Calculated properties

crystal	space group	case	functional	remark	result	observed
Ga2AlPAs2	Imm2	(010) surface, 17.8 Å film	r2SCAN	-	E_vac − E_VBM 5.4 eV	-
hexagonal ordered Ta₀.₅Nb₀.₅N	P6̄m2, #187	neutral Ta on the Nb site (Ta_Nb), 36 atoms/cell	PBE	-	D(E) averaged from about 0.4 eV below to about 0.4 eV above E_F 0.082 states/eV per atom	-
tetragonal HfSi₄C₅(100) slab	I4̄, #82	3.5-Å-thick slab	MS2	doubtful: it includes the strain energy of another functional's geometry	surface energy γ 2.8 J m-2	-
YAl2Ge2	P-3m1	-	PBEsol	-	D(E) averaged from about 0.4 eV below to about 0.4 eV above E_F 0.309 states/eV per atom	-
rhombohedral LaAlH₆	R3̄m, #166	-	PBEsol	-	lattice parameter a 6.427 Å; c-axis length 6.246 Å	a = 6.514, c = 6.327 Å (synchrotron powder XRD)
Sn₂ZnO₃	-	neutral Sn on the Zn site (Sn_Zn) in a sheet, 36 atoms/cell	HSE06	doubtful	E_vac − E_VBM 5.8 eV	-
monoclinic ordered W₀.₅Mo₀.₅Si₂	C2/m, #12	-	PBE	-	shortest interatomic contact 2.595 Å	-
tetragonal WO3	P4/ncc	(100) surface, 13.2 Å film	PBEsol	-	E_vac − E_VBM 8.6 eV	-
TiAu2	I4/mmm	Zr substituting for Ti, 1 in 9	r2SCAN	doubtful: it includes the strain energy of another functional's geometry	energy of substitution -0.4 eV	-
Ti12In2GaSn	P-6m2	-	PET-MAD-S 1.6 (machine-learned potential)	-	V/N 18 Å³/atom	-
rhombohedral yttrium orthoaluminate	R3̄c, #167	-	PBEsol	-	lattice parameter a 5.261 Å; c-axis length 12.61 Å; theoretical density 5.405 g/cm³; average nearest-neighbor distance ⟨d_NN⟩ 1.957 Å; shortest interatomic contact 1.889 Å	YAlO3 (orthorhombic perovskite, Pnma): density = 5.35 g/cm³
trigonal ordered W₀.₅Mo₀.₅N	P3m1, #156	-	r2SCAN	-	formation energy -0.2 eV per atom	-
orthorhombic Co₂RuNi₂Si₁₀	Imm2, #44	-	PBE	-	V/N 13 Å³/atom	-
PdAu	R-3m	neutral Pd vacancy, under +0.75% of biaxial strain in the (0001) plane ({111} on the underlying cubic axes), 32-atom cell, Pd-rich	PBEsol	doubtful	formation enthalpy 1.4 eV	-
cristobalite-type AlPO4	I-4	(100) surface, 5.1 Å film	PBE	-	CBM depth below vacuum 2.7 eV	-
monoclinic ordered W₀.₅Mo₀.₅PAs	Cm, #8	neutral Mo vacancy (V_Mo), 36-atom cell, chemical potentials of the pure elements	PET-OMAD-S (machine-learned potential)	-	formation enthalpy 2.5 eV	-
Hf₂CSn MAX phase	-	Ga-on-Sn substitution (Ga_Sn), 1/8 substitution	r2SCAN	-	lattice parameter a 3.323 Å; c-axis length 14.32 Å; ⟨d⟩ from the doped site to its 12 NNs 3.169 Å; relative change in mean atomic volume -0.821 %	-
hexagonal Fe₆Sn₃Si₂Ge	P6̄m2, #187	-	PET-OMat-S (machine-learned potential)	-	incompressibility 115 GPa	-
rhombohedral antimony telluride	R3̄m, #166	nanosheet, 3 monolayers	r²SCAN+D3(BJ)	-	CBM depth below vacuum 4.3 eV	-
orthorhombic titanium dioxide(010) slab	Pnma, #62	5.7-Å-thick slab	PBE	-	average nearest-neighbor distance ⟨d_NN⟩ 1.822 Å; film thickness measured between the outermost atomic centers 5.033 Å; shortest interatomic contact 1.815 Å	-
Ca4In4SbAs3	R3m	P substituting for Sb, 1 in 4	PBE+D3(BJ)	doubtful: it includes the strain energy of another functional's geometry	energy of substitution -0.3 eV	-
tetragonal RuPd₂NiGe₂(100) slab	P4/nmm, #129	7.3-Å-thick slab	PBEsol	-	surface energy γ 1.6 J m-2	-
monoclinic Sr₂CN₂Cl₂(100) slab	C2/m, #12	4.8-Å-thick slab	PBEsol	-	calculated bandgap energy 3.6 eV	-
SiGe	Ama2	(010) surface, 22.2 Å film, hydrogen-capped	SCAN	-	CBM depth below vacuum 3.8 eV	-
AgGaTe2	I-42d	Pb substituting for Ga, 1 in 8	r²SCAN+rVV10	-	calculated occupied-unoccupied gap 0.000 eV	-
orthorhombic Na₂CdS₂	Ibam, #72	-	PBEsol	-	reciprocal of the direction-averaged inverse hole effective mass 0.624 m_0; highest phonon frequency at q = 0 for the cell used in the calculation 289.2 cm-1	-
MnBi	P63/mmc	-	WC	-	V/N 22 Å³/atom	volume = 24.50 Å³/atom (diffraction)
MgZnSnO4	Imma	-	PW91	-	V/N 12 Å³/atom	-
orthorhombic Cs₂MnH₃F₃	Fmm2, #42	-	PBEsol	-	average electron effective mass 2.12 m_0	-
PbVSe3	P63/mmc	-	PET-OMat-S (machine-learned potential)	-	highest phonon frequency at q = 0 for the cell used in the calculation 251.6 cm-1	-
monoclinic Sc₂Al₃InN₆	Cm, #8	-	PET-OMAD-S (machine-learned potential)	-	incompressibility 196 GPa	-
tetragonal BaAg₂Se₂	I4/mmm, #139	neutral Ag vacancy (V_Ag), 25 atoms/cell	PBE+D3	-	calculated widest band gap in the vicinity of the Fermi level 0.895 eV; calculated occupied-unoccupied gap 0.000 eV	-